Calculated properties

1. MgAl₆HfN₈ (C2/m, monoclinic), point defect Ga_Al (site 1 of 3), 1 in 12: BEEF-vdW computed widest gap near the Fermi level 1.499 eV, computed gap between filled and empty levels 1.499 eV
2. c-Zr3N4 (I-43d), Sn substituting for Zr, 1 in 12: hybrid DFT (HSE06) computed widest gap near the Fermi level 1.901 eV, computed gap between filled and empty levels 1.901 eV [expt.: undoped Zr3N4 (cubic (c-Zr3N4), I-43d): band gap 1.6 eV]
3. Cu₂ZnSnS₄ (I4̄, tetragonal), point defect Ir_Sn, 1 in 4: hybrid DFT (HSE06) (remark: doubtful: the run may have ended in a false, metastable or unconverged electronic or spin state) computed widest gap near the Fermi level 0.233 eV, computed gap between filled and empty levels 0.000 eV
4. Pb8SSe6Te (Cmmm): hybrid DFT (HSE06) computed widest gap near the Fermi level 0.754 eV, computed gap between filled and empty levels 0.754 eV
5. CaAgTaS₄ (Cmcm, orthorhombic), point defect La_Ca, 1 in 4: hybrid DFT (HSE06) computed widest gap near the Fermi level 2.591 eV, computed gap between filled and empty levels 0.000 eV
6. Ge2SeTe, sheet: DFT-LDA computed widest gap near the Fermi level 0.516 eV, computed gap between filled and empty levels 0.516 eV
7. BaW₂O₆ (C2/m, monoclinic), point defect Cs_Ba, 1 in 4: DFT (r2SCAN) computed widest gap near the Fermi level 1.673 eV, computed gap between filled and empty levels 0.000 eV
8. K₄H₃F (Pm3̄m, cubic), point defect O_F, 1 in 4: hybrid DFT (HSE06) (remark: doubtful: the cells may be in different spin or electronic states, so their differences needn't come from the stated change) computed widest gap near the Fermi level 3.770 eV, computed gap between filled and empty levels 0.748 eV, largest spin moment on one atom 0.748 μB
9. Sr₃Sc₄O₉ (R3, rhombohedral), point defect Ca_Sc (site 2 of 4), 1 in 8: DFT-LDA computed widest gap near the Fermi level 3.486 eV, computed gap between filled and empty levels 0.000 eV
10. RbICl (P1̄, triclinic), point defect Na_Rb, 1 in 10: DD-r2SCANH computed widest gap near the Fermi level 4.240 eV, computed gap between filled and empty levels 4.240 eV
11. Al₄N₃P (Pm, monoclinic): DFT (PBEsol) computed widest gap near the Fermi level 0.458 eV, computed gap between filled and empty levels 0.458 eV
12. ilmenite-type CaSnO₃: r2SCAN-L computed widest gap near the Fermi level 3.443 eV, computed gap between filled and empty levels 3.443 eV [expt.: band gap 4.4 eV (powder, optical absorption)]